formula	symmetry	case	theory	remark	result	experiment
La2Na2Si3O10	I4/mmm	-	PBE	doubtful: it includes the strain energy of another functional's geometry	formation energy -2.71 eV per atom	-
TiSe2	P42/nmc	at a pressure of 4 GPa	SCAN	doubtful: so small a gap may close between the k-points	calculated band gap 0.02 eV	TiSe2 (P-3m1) at ambient pressure: band gap = 0.07 eV